Task: estimate the r2SCAN+D3(BJ) result for Hf3SSe4Te (P3m1) (uniaxial strain ∥ [11-20]: -0.5%).
Answer: lowest zone-centre optic mode frequency (negative when imaginary) 17.33 cm-1

Task: estimate the hybrid DFT (HSE06) result for Cd4MgO5 (I-4).
Answer: lowest zone-centre optic mode frequency (negative when imaginary) 87.09 cm-1

Task: estimate the HSE12s result for Ta3WMo2 (P4/mmm).
Answer: lowest zone-centre optic mode frequency (negative when imaginary) 52.66 cm-1

Task: estimate the DFT (PBEsol) result for Zn6S3Se2Te (P3m1) ((0001) plane strained biaxially by -0.75%).
Answer: lowest zone-centre optic mode frequency (negative when imaginary) 30.53 cm-1

Task: estimate the PET-MAD-S 1.6+D3(BJ) (machine-learned potential) result for IF3 (Cmc21) (at 2 GPa) (remark: doubtful: it relaxed to a cell whose proportions differ from the given one's by over 8%).
Answer: lowest zone-centre optic mode frequency (negative when imaginary) -33.16 cm-1

Task: estimate the DFT (PBEsol) result for SnGe2Si5 (I-42m).
Answer: lowest zone-centre optic mode frequency (negative when imaginary) 85.40 cm-1

Task: estimate the hybrid DFT (HSE06) result for Ag4NaBr5 (I4/mmm) ((001) plane strained biaxially by +1.6%, remaining dimensions unchanged).
Answer: lowest zone-centre optic mode frequency (negative when imaginary) 21.03 cm-1

Q: What does DFT (PBEsol) give for CoIrMoW (Pmmm) ((001) plane strained biaxially by +2.4%)?
A: The lowest zone-centre optic mode frequency (negative when imaginary) is 115.3 cm-1.

Q: What does DFT (PBEsol) give for CdLiCsO2 (P3m1)?
A: The lowest zone-centre optic mode frequency (negative when imaginary) is 54.46 cm-1, the ⟨ε_∞⟩ is 4.522 and the long-wavelength index of refraction (isotropic average) is 2.126.

Task: estimate the MACE-MPA-0+D3(BJ) (machine-learned potential) result for NaAlO2 (sodium aluminate) (I-42d).
Answer: lowest zone-centre optic mode frequency (negative when imaginary) 137.1 cm-1

Q: What does PET-OMat-S (machine-learned potential) give for cubic copper nitride ((001) plane strained biaxially by +1.5%)?
A: The lowest zone-centre optic mode frequency (negative when imaginary) is 93.04 cm-1.

Task: estimate the DFT (PBEsol) result for ZnHgMgSe3 (Cm).
Answer: lowest zone-centre optic mode frequency (negative when imaginary) 33.59 cm-1

Task: estimate the DFT (PBEsol) result for HfSiO4 (hafnium silicate) (I-4m2).
Answer: lowest zone-centre optic mode frequency (negative when imaginary) 149.4 cm-1, average lattice thermal conductivity at room temperature 5.913 W m⁻¹ K⁻¹, lattice thermal conductivity perpendicular to the c axis at room temperature 6.368 W m⁻¹ K⁻¹, lattice thermal conductivity κ_L along c at room temperature 5.003 W m⁻¹ K⁻¹ and orientation-averaged phonon thermal conductivity at room temperature for isotopically pure material 5.921 W m⁻¹ K⁻¹
When HfSiO4 (I41/amd) is measured, the thermal conductivity is 13.3 W/(m K) (polycrystal, 97.6% dense, 303 K, laser flash and hot disk) and the thermal conductivity is 11 W/(m K) (polycrystal, 295 K).

Task: estimate the MEAM (force field) result for PtMo (Pmma) (uniaxial strain ∥ [001]: -0.5%).
Answer: lowest zone-centre optic mode frequency (negative when imaginary) 82.29 cm-1

Q: What does DFT (PBEsol) give for Ga2AgLiSe4 (I-42m) (in the unit cell of LiAgGa2S4)?
A: The lowest zone-centre optic mode frequency (negative when imaginary) is 17.50 cm-1.

Task: estimate the DFT-LDA result for AlWMo2 (P4/mmm).
Answer: lowest zone-centre optic mode frequency (negative when imaginary) 136.3 cm-1

Task: estimate the DFT (r2SCAN) result for Hf2C (P-31m) (in the unit cell of Nb2C).
Answer: lowest zone-centre optic mode frequency (negative when imaginary) 64.74 cm-1

Q: What does MACE-MPA-0+D3(BJ) (machine-learned potential) give for HfAgPO5 (C2/c)?
A: The lowest zone-centre optic mode frequency (negative when imaginary) is 31.44 cm-1.

Task: estimate the DFT (r2SCAN) result for CaHN (I4mm).
Answer: lowest zone-centre optic mode frequency (negative when imaginary) 248.5 cm-1, ⟨ε_∞⟩ 4.185 and long-wavelength index of refraction (isotropic average) 2.046

Q: What does DFT (r2SCAN) give for AgPbIrH6 (P3m1)?
A: The lowest zone-centre optic mode frequency (negative when imaginary) is -215.9 cm-1, the ⟨ε_∞⟩ is 6.713, the long-wavelength index of refraction (isotropic average) is 2.591 and the optical anisotropy Δn (n_e − n_o) is -0.348.

Task: estimate the PET-MAD-S 1.6 (machine-learned potential) result for Ru3W5 (P-4m2).
Answer: lowest zone-centre optic mode frequency (negative when imaginary) 79.55 cm-1

Q: What does DFT (PBEsol) give for Th3P4-type hafnium(IV) nitride?
A: The lowest zone-centre optic mode frequency (negative when imaginary) is 100.4 cm-1.

Task: estimate the PET-OMat-S (machine-learned potential) result for Cd2SnNa2Te4 (C2/m).
Answer: lowest zone-centre optic mode frequency (negative when imaginary) -30.35 cm-1

Task: estimate the MACE-MPA-0 (machine-learned potential) result for RuY2Si (P4/mmm).
Answer: lowest zone-centre optic mode frequency (negative when imaginary) 51.47 cm-1

Q: What does DFT (PBEsol) give for AlGaLa (P63/mmc)?
A: The lowest zone-centre optic mode frequency (negative when imaginary) is 45.53 cm-1, the basal-plane ρ_e-ph at room temperature is 33.86 μΩ cm, the e-ph resistivity at room temperature (I ∥ c) is 75.33 μΩ cm, the dimensionless electron–phonon coupling λ_el-ph is 0.489 and the average distance an electron travels between collisions at room temperature is 4.536 nm.

Task: estimate the HSEsol result for SnPd2Rh (P4/mmm).
Answer: lowest zone-centre optic mode frequency (negative when imaginary) 119.7 cm-1

Task: estimate the DFT (PBEsol) result for C38-type manganese aluminum germanide ((110) plane strained biaxially by +2%, remaining dimensions unchanged).
Answer: lowest zone-centre optic mode frequency (negative when imaginary) 118.6 cm-1

Task: estimate the PET-OMat-S (machine-learned potential) result for MnGaP2O8 (C2).
Answer: lowest zone-centre optic mode frequency (negative when imaginary) 75.83 cm-1

Task: estimate the HSEsol result for Cr2Ti (Fd-3m) ((001) plane strained biaxially by +1.5%).
Answer: lowest zone-centre optic mode frequency (negative when imaginary) 240.0 cm-1

Q: What does MACE-MPA-0 (machine-learned potential) give for Ru2MgGe2 (I4/mmm)?
A: The lowest zone-centre optic mode frequency (negative when imaginary) is 85.54 cm-1.

Q: What does PET-MAD-S 1.6+D3(BJ) (machine-learned potential) give for CdCu2SiSSe3 (Cm) (uniaxial strain ∥ [100]: +1.6%, transverse dimensions constant)?
A: The lowest zone-centre optic mode frequency (negative when imaginary) is 45.44 cm-1.

Q: What does DFT (PBEsol) give for ZnS (zinc sulfide) (P3m1) ((0001) plane strained biaxially by +1.6%)?
A: The lowest zone-centre optic mode frequency (negative when imaginary) is 33.42 cm-1, the ⟨ε_∞⟩ is 6.071, the long-wavelength index of refraction (isotropic average) is 2.464 and the optical anisotropy Δn (n_e − n_o) is -0.014.
Experimentally, unstrained ZnS (phase not stated) has an electronic permittivity of 5.07 (square of refractive index, labelled sodium D line). Experimentally, unstrained ZnS (wurtzite, P63mc) has a size of the birefringence of 0.02. Experimentally, unstrained ZnS (zincblende, F-43m) has a refractive index of 2.26 (at 3000 nm).